Computed values

With HSE06 hybrid DFT, we obtain for Ca2Ag2CoO2S2 (I4/mmm) (remark: doubtful) a maximum spin magnetic moment on a single atom of 2.619 Bohr magnetons.
With TPSSh, we obtain for tellurium replacing iodine in IN3Rb2 (P4/mbm) (1 in 8) (remark: doubtful: differences from other cells or methods may come from unequal k-meshes, smearings or other settings) a maximum spin magnetic moment on a single atom of 0.529 Bohr magnetons.
When OSU (P4/nmm) is measured, the ordered moment is 1.9 μB (for U, neutron diffraction). Calculations on OSU (P4/nmm) with DFT (PBEsol) yield a maximum spin magnetic moment on a single atom of 1.556 Bohr magnetons.
With DFT-LDA, we obtain for Br3CsNi (P6_3/mmc) a maximum spin magnetic moment on a single atom of 1.333 Bohr magnetons.
With DFT (PBEsol), we obtain for Cr2TiO4 (Fddd) a maximum spin magnetic moment on a single atom of 2.858 Bohr magnetons.
With r2SCAN meta-GGA, we obtain for a neutral missing titanium atom in O4PbTi (I4_1md) (24-atom cell) a maximum spin magnetic moment on a single atom of 0.562 Bohr magnetons.
With HSE06 hybrid DFT, we obtain for the (11-20) surface of Cl6MnSnTl2 (R-3) (3.7 Å film) (remark: not the ground state; doubtful: the result may have an error that comes from the set-up or the analysis) a maximum spin magnetic moment on a single atom of 4.490 Bohr magnetons.
Calculations on Sc2V2O7 (C2/m) with DFT (PBEsol) yield a maximum spin magnetic moment on a single atom of 0.770 Bohr magnetons.
Calculations on the (110) surface of Cl4Np (I4_1/amd) (14.5 Å film) with r2SCAN meta-GGA yield a maximum spin magnetic moment on a single atom of 2.933 Bohr magnetons.
With r2SCAN meta-GGA, we obtain for gallium replacing gold (11-fold site) in Au2CoIn2 (P3m1) (1 in 12) a maximum spin magnetic moment on a single atom of 1.731 Bohr magnetons.
With r2SCAN meta-GGA, we obtain for the (10-10) surface of TlCoCl3 (P63/mmc) (17.6 Å film) a maximum spin magnetic moment on a single atom of 2.620 Bohr magnetons.
With SOGGA, we obtain for the (100) surface of β-Cl3CrRb (18.0 Å film) (remark: not the ground state) a maximum spin magnetic moment on a single atom of 3.629 Bohr magnetons.
Calculations on Ba2LaO4RuS2 (I4/mmm) with HSE06 hybrid DFT (remark: not the ground state) yield a maximum spin magnetic moment on a single atom of 1.774 Bohr magnetons.
Calculations on O6Ta2V (Cm) with HSE06 hybrid DFT yield a maximum spin magnetic moment on a single atom of 2.513 Bohr magnetons.
Calculations on antimony replacing tellurium in LaO2TeY (I4mm) (1 in 5) with DFT-LDA (remark: doubtful: differences from other cells or methods may come from unequal k-meshes, smearings or other settings) yield a maximum spin magnetic moment on a single atom of 0.000 Bohr magnetons.
With SOGGA11, we obtain for a neutral hydrogen interstitial in BaO6Se2Sr (R-3) (30-atom cell) (remark: doubtful: differences from other cells or methods may come from unequal k-meshes, smearings or other settings) a maximum spin magnetic moment on a single atom of 0.307 Bohr magnetons.
With optB86b-vdW, we obtain for Ba2CuGe2O7 (P-42_1m) a maximum spin magnetic moment on a single atom of 0.605 Bohr magnetons.
With TASK, we obtain for Mo2O8PrTl (P4/nnc) a maximum spin magnetic moment on a single atom of 1.816 Bohr magnetons.
Experimentally, BaCoNd2O5 (Immm) has an ordered moment of 3.08 μB (for Co, 1.5 K, neutron powder diffraction). Calculations on BaCoNd2O5 (Immm) with mTASK yield a maximum spin magnetic moment on a single atom of 2.844 Bohr magnetons.
Calculations on a neutral missing chlorine atom in Cl2Cs2F4Hf (C2/m) (36-atom cell) with r²SCAN+D3(BJ)-ATM (remark: doubtful: differences from other cells or methods may come from unequal k-meshes, smearings or other settings) yield a maximum spin magnetic moment on a single atom of 0.134 Bohr magnetons.
With DFT (PBEsol), we obtain for CsAgRuBr6 (P312) a maximum spin magnetic moment on a single atom of 1.130 Bohr magnetons.
With r2SCAN meta-GGA, we obtain for iridium replacing niobium in Ba2LaNbO6 (C2/m) (1 in 4) (remark: doubtful: two programs disagree under PBEsol) a maximum spin magnetic moment on a single atom of 0.986 Bohr magnetons.
With HSE12s, we obtain for scheelite GdO4V a maximum spin magnetic moment on a single atom of 6.968 Bohr magnetons.
With DFT-LDA, we obtain for La4MnOS6 (P63mc) (remark: not the ground state) a maximum spin magnetic moment on a single atom of 4.560 Bohr magnetons.
Experimentally, Ca3MnNiO6 (R-3c) has an ordered moment of 2.2 μB (for Mn, neutron powder diffraction). With EV93, we obtain for Ca3MnNiO6 (R-3c) (remark: not the ground state) a maximum spin magnetic moment on a single atom of 2.693 Bohr magnetons.
With DFT (PBEsol), we obtain for Sr2MnAsO6 (I4/m) a maximum spin magnetic moment on a single atom of 3.229 Bohr magnetons.
With mBEEF, we obtain for the (11-20) surface of CrKS2 (P-3m1) (7.2 Å film) a maximum spin magnetic moment on a single atom of 3.168 Bohr magnetons.
Calculations on germanium replacing arsenic (site 1 of 2) in AgAs5Ba8 (I-4) (20% Ge) with B1WC (remark: doubtful: differences from other cells or methods may come from unequal k-meshes, smearings or other settings) yield a maximum spin magnetic moment on a single atom of 0.270 Bohr magnetons.
Calculations on the (100) surface of AlFe3 (I4/mmm) (8.0 Å film) with HSE06 hybrid DFT yield a maximum spin magnetic moment on a single atom of 3.155 Bohr magnetons.
Calculations on the (11-20) surface of Cl6CrNaTl2 (P-3m1) (6.9 Å film) with HSE06 hybrid DFT yield a maximum spin magnetic moment on a single atom of 2.866 Bohr magnetons.
With r²SCAN+D3(BJ)-ATM, we obtain for phosphorus replacing sulfur in HINa2S (P2_1/m) (1 in 8) (remark: doubtful: differences from other cells or methods may come from unequal k-meshes, smearings or other settings) a maximum spin magnetic moment on a single atom of 0.112 Bohr magnetons.
Calculations on a (110) slab of Br6Cs2NaTi (about 8 Å thick) with DFT (PBEsol) yield a maximum spin magnetic moment on a single atom of 0.858 Bohr magnetons.